Calculated properties

Calculations on PdZr₃Si₃ (C2/m) (+3% (001) biaxial strain) with N12 yield a DOS within ~0.4 eV of E_F of 0.482 states/eV per atom. Calculations on Co₂Si₃ (P-3m1) with r²SCAN yield a V/N of 12 Å³ per atom. Calculations on AlTa₂ (I4/mmm) with OFR2 yield a V/N of 17 Å³ per atom. With rVV10, we obtain for C₂₃H₁₁F₅O₂S₂ (P-1) a computed bandgap energy of 1.6 eV. Calculations on V₃Se₄Te₂ (P3m1) (ferromagnetic order) with HSE06+D3(BJ) yield a computed bandgap energy of 0.0 eV. Calculations on La3Se2S (Immm) with r²SCAN yield an E_form of -2.3 eV/atom. Calculations on BiNiAuSrSb (P4/nmm) with LDA (VWN) yield a DOS within ~0.2 eV of E_F of 0.386 states/eV per atom. Calculations on CrCo2 (Cmcm) with r²SCAN yield a longest Cr bond length in the first coordination shell of 2.465 Å. With vdW-DF2, we obtain for Pt5IrGe3 (Amm2) a DOS within ~0.2 eV of E_F of 0.446 states/eV per atom. With rVV10, we obtain for C₇H₆ClNO₄S (P-1) (under uniaxial strain of -1% in the [001] direction) (remark: doubtful: the cell may not be fully relaxed) an a of 6.971 Å, a cell parameter along the b axis of 8.117 Å, a volumetric mass density of 1.819 g cm⁻³ and a mean transverse normal strain of 0.278 %. Measurements on C7H6ClNO4S (P-1) find a = 6.975, b = 8.231, c = 8.789 Å (298 K, on the paper's own axes). Calculations on Pb4Mg2Se5Te (P-3m1) (+2.4% biaxial strain in the (11-20) plane, other dimensions held) with r²SCAN yield a computed smallest direct gap of 0.952 eV. With DFT-LDA, we obtain for C₅H₁₀N₁₀S₂ (P-1) an effective mass of electrons of 2.69 m₀. Calculations on MnF3 (Pm-3m) (spins alternating (001) planes) with vdW-DF-cx yield a DOS within ~0.4 eV of E_F of 0.209 states/eV per atom and a maximum spin magnetic moment on a single atom of 3.575 μ_B. In experiments on MnF3 (monoclinic, C2/c), the ordered moment is 4 μB (for Mn, 4.2 K). With SCAN+rVV10, we obtain for In3AlN3Sb (P3m1) a DOS within ~0.2 eV of E_F of 0.195 states/eV per atom. Calculations on SiNH₆F (R3m) with rev-vdW-DF2 (remark: doubtful) yield an orientationally averaged effective hole mass (harmonic average) of 7.002 m₀. With HLE17, we obtain for GaNi₆Ti (P4/mmm) (applied [100]–[001] shear of +1.8%) a DOS within ~0.2 eV of E_F of 0.568 states/eV per atom.